Computed values

Formula, Space group, Case, Method, Remark, Result, experimental value
K2 S1 Sb1 Sc1 Te3, Pm, +1.2% uniaxial strain along [001], r2SCAN, -, distance from Sb to its farthest first-shell neighbor 3.203 Å; avg. transverse strain εT -0.275 %, -
La1 O6 Pb1 Sb1, P312, -, PET-MAD-S 1.6 (machine-learned potential), -, bulk elastic modulus 125 GPa, -
intermetallic Ni3InSn2, P6/mmm, -1.5% biaxial strain in the (0001) plane, vdW-DF-cx, -, volume per atom 16.9 A^3/atom, -
T2-MgAl2C2, -, -, PET-OMAD-S (machine-learned potential), -, G_Hill 87.45 GPa; E_VRH 216.7 GPa; stiffness matrix element C11 320.6 GPa; stiffness matrix element C12 87.77 GPa; stiffness matrix element C13 52.68 GPa; stiffness matrix element C33 237.6 GPa, -
intermetallic CuAl5, Pmmm, -, r2SCAN, -, D_calc 3.647 g/cm3; average distance from each atom to its closest neighbor 2.709 Å; lattice parameter a 2.771 Å; unit cell dimension b 3.878 Å; lattice constant c 8.409 Å; mean distance between the copper site and the 12 closest atoms 2.734 Å, -
BaSrAl4O8, P-31m, -, PBEsol, -, "stiffness matrix element C33 151.2 GPa; stiffness matrix element C44 46.97 GPa; Poisson's ratio from the Hill-averaged bulk and shear moduli 0.290; speed of sound (longitudinal, polycrystalline) 6.463 km/s; S-wave velocity of the polycrystalline material 3.513 km/s; Debye temperature ΘD from the average sound velocity 490.1 K", -
intermetallic SrAu5, F-43m, -, PBEsol, -, computed band gap 0.00 eV, -
C2 Ge1 Ti4 Zn1, P-6m2, on the lattice of Ti4C2GeSn, PBEsol, -, electronic DOS in a window of about ±0.2 eV centered on the Fermi energy 0.525 states/eV per atom, -
intermetallic V2MoRu, Fm-3m, -, PBEsol, -, electronic DOS in a window of about ±0.2 eV centered on the Fermi energy 0.490 states/eV per atom; polarization-averaged intraband plasma energy 4.274 eV; (ρλ)_avg over directions 12.94 10⁻¹⁶ Ω m², -
Na2 P1 Se4 Tl1, I-42m, -, AK13, doubtful, direction-averaged hole mass mh (harmonic mean) 1.857 m_e, -
KLa2NbO6 (potassium lanthanum niobium oxide), C2/m, +1.5% biaxial strain in the (010) plane, PET-OMat-S (machine-learned potential), -, strain energy per atom 3.844 meV atom⁻¹; average of the two in-plane principal stresses (tension taken as positive) 2.406 GPa, -
Zn4SnS5 (zinc tin sulfide), I4/mmm, -, HSE06, -, ΔHf -0.52 eV per atom, -
LaHfBiO6 (lanthanum hafnium bismuth oxide), P312, -, PBEsol, -, low-frequency dielectric constant 19.9, -
Ba2Pd3P, Pmm2, -, PBEsol, -, volume per atom 24.3 A^3/atom, -
C2 Ge1 Nb4 Sb1, P-6m2, -, LAK, -, electronic DOS in a window of about ±0.2 eV centered on the Fermi energy 0.490 states/eV per atom, -
Al3 As3 Ga1 P1, P3m1, -, GFN1-xTB (tight binding), -, volume per atom 22.0 A^3/atom, -
Se1 Si1 Y2, P4/mmm, -, r2SCAN, -, volume per atom 24.5 A^3/atom, -
Co2CdGe2 (cobalt cadmium germanide), P-3m1, -, SevenNet-l3i5 (machine-learned potential), -, ΔHf -0.05 eV per atom, -
intermetallic Hf3ScAg4, I4mm, -, rev-vdW-DF2, -, electronic DOS in a window of about ±0.2 eV centered on the Fermi energy 0.619 states/eV per atom, -
carbon dioxide, R-3c, -, r2SCAN+D3(BJ), without LO-TO splitting, highest phonon wavenumber at q = 0 (without LO–TO splitting) 2409 cm⁻¹, "CO2 (alpha-CO2 (cubic), Pa-3): highest zone-centre phonon = 2344 cm⁻¹ (film, 65 K, infrared transmission spectroscopy)"
CaPt3B, P-6m2, -, HSE06, doubtful: it includes the strain energy of another functional's geometry, ΔHf -0.83 eV per atom, -
Pb2SrS3 (lead strontium sulfide), P-3m1, -, PBEsol, -, Debye temperature ΘD from the average sound velocity 251.2 K, -
Pt2Ni3, R-3m, -, PBEsol, -, ΔHf 0.00 eV per atom, -
As1 Ga2 In3 N4, R3m, +0.75% uniaxial strain along [0001], PET-OMAD-S (machine-learned potential), -, strain energy per atom 0.518 meV atom⁻¹; axial stress under uniaxial loading (tensile positive) 1.391 GPa, -